crystal & symmetry & system & theory & remark & result & experiment \\
\hline
defect pyrochlore lead metastannate & - & - & HISS & - & computed band gap 0.00 eV & band gap = 2.8 eV (powder, UV-vis diffuse reflectance) \\
BiSbP$_2$Te$_6$ & Cm, #8 & - & vdW-DF3-opt1 & - & volume 29.8 Å³ per atom & - \\
InSc4N5 & I4/m & +1.5% biaxial strain in the (001) plane & r²SCAN & - & strain normal to the (001) plane -0.953 % & - \\
PbAuBiSe$_3$ & P2$_1$/m, #11 & - & PBEsol & - & energy of formation -0.28 eV per atom & - \\
Sc$_2$MnMoO$_6$ & R3, #146 & - & r²SCAN & - & net moment 0.70 μB per atom & - \\
RuCo$_4$Al$_5$ & Cmmm, #65 & - & r²SCAN & - & longest distance from Ru to its first shell of neighbours 2.516 Å & - \\
CdHg$_3$Zn$_3$Se$_7$ & R3m, #160 & - & Stillinger-Weber (force field) & without LO-TO splitting & top optical phonon 319 cm⁻¹ & - \\
ordered Ta$_{0.25}$Nb$_{0.75}$W$_{0.5}$Mo$_{1.5}$ & Immm, #71 & at 12 GPa & LDA & - & density of states within about 0.4 eV of the Fermi level 0.504 states/eV per atom & - \\